DFT results

rock-salt NaI
functional: PBEsol
average volume per atom: 32.9 A^3/atom
expt.: volume 33.90 Å³/atom (diffraction)

ZrTiVN3 (P3m1), Cl substituting for N (next to 3 Ti and 3 V), 16.7% Cl
functional: LDA
density of states within about 0.4 eV of the Fermi energy: 0.531 states/eV per atom

SnC (P6_3mc), neutral vacant tin site (site 2 of 2), calculated in a cell of 32 atoms
functional: PBEsol
remark: doubtful
net μ_spin per cell: 0.420 μB
maximum atom-resolved spin moment: 0.274 μB

Ti2NbTa2C5 (Cm)
functional: r²SCAN
density of states within about 0.4 eV of the Fermi energy: 0.297 states/eV per atom

MgCdSe2 (P3m1), (11-20) facet, d_slab = 4.3 Å
functional: PBE
E_vac − E_VBM: 6.17 eV

Ti2TaAl5 (P4/mmm), neutral Al-on-Ta antisite, 32-atom cell
functional: PBEsol
mean radial shift ⟨Δr⟩ of the defect's first neighbours (negative if inward): -0.028 Å
maximum host-atom displacement: 0.092 Å

Sr2ZrTiO6 (Fm-3m)
functional: PBE
E_f: -3.22 eV/atom

CdZn5S6 (P3m1)
functional: PBEsol
a-axis lattice constant: 3.833 Å
c: 18.96 Å

Hf4CN3 (Cmmm)
functional: r²SCAN
average volume per atom: 11.8 A^3/atom

diamond cubic Si (Fd-3m), neutral Si vacancy, 54-atom cell
functional: LDA
remark: doubtful
net μ_spin per cell: 0.245 μB
maximum atom-resolved spin moment: 0.014 μB

Th2Ga (I4/mcm), (101) surface, 9.1 Å film
functional: PBEsol
density of states within about 0.2 eV of the Fermi energy: 1.160 states/eV per atom

WSSe (P3m1), nanosheet, 1 ML
functional: r²SCAN
remark: doubtful
E_vac − E_VBM: 5.94 eV